First-principles data

formula  symmetry  case  functional  remark  result  experimental value
rhombohedral C1 Cl6 Ga4 O1  R3m, no. 160  -  rVV10  -  formation energy -0.93 eV/atom  -
trigonal Ru1 Ti2  P-3m1, no. 164  -  hybrid DFT (HSE06)  -  lowest optical phonon at the zone centre (negative if imaginary) 178.1 cm⁻¹  -
tetragonal C1 La1 Si2 V2  P4/mmm, no. 123  -  DFT (r2SCAN)  -  formation energy -0.68 eV/atom  -
YNaSTe  R3m  -  N12-SX  -  theoretical smallest direct gap 2.869 eV  -
triclinic Br1 Ca1 I2 K1  P1, no. 1  +3% biaxial strain in the (001) plane  DFT (PBEsol)  -  static dielectric constant 6.5  -
Ta5NbS6  P-31m  -  DFT-LDA  -  density of states within about 0.4 eV of the Fermi level 0.552 states/eV per atom; energy of mixing from NbS and TaS in the P63/mmc structure -2.044 meV/atom  -
rock salt CaTe  -  -  GLLB-SC  -  theoretical band gap 2.96 eV  optical gap = 4.1 eV
Mg2Ir3Sb  P-3m1  -  DFT (PBEsol)  -  resistivity times mean free path, ρλ (along c) 22.36 10⁻¹⁶ Ω m²; Poisson's ratio (Hill average) 0.355; longitudinal speed of sound in a polycrystal 4.387 km/s; transverse speed of sound in a polycrystal 2.081 km/s; elastic Debye temperature 280.9 K  -
orthorhombic Hf1 Mo1  Cmm2, no. 35  -  hybrid DFT (HSE06)  -  theoretical band gap 0.00 eV  -
ferroelectric orthorhombic HfO2  -  -2% biaxial strain in the (100) plane  hybrid DFT (HSE06)  -  theoretical smallest direct gap 6.294 eV  unstrained HfO2 (monoclinic, P21/c): smallest direct gap = 5.61 eV (powder, 300 K, diffuse reflectance)
NbSi3CGe3  Pmm2  -  DFT (r2SCAN)  without LO-TO splitting  highest zone-center phonon frequency 642 cm-1  -
Hf2CSb  P63/mmc  -  MACE-MPA-0 (machine-learned potential)  -  lowest optical phonon at the zone centre (negative if imaginary) 56.58 cm⁻¹  -
Ba3Sr4O7  Immm  -3.6% uniaxial strain along [001]  DFT (PBEsol)  -  volume 18.2 Å³/atom  -
tetragonal Ba1 Sr1 Zn2  P4/mmm, no. 123  -  hybrid DFT (HSE06)  doubtful: it includes the strain energy of another functional's geometry  formation energy -0.13 eV/atom  -
trigonal C1 Si5  P3m1, no. 156  at 4 GPa  DFT (r2SCAN)  without LO-TO splitting  highest zone-center phonon frequency 753 cm-1  -
tetragonal Br4 Cu1 Sr1  I4/mcm, no. 140  -  DFT-LDA  -  net magnetic moment 0.00 μB/atom  -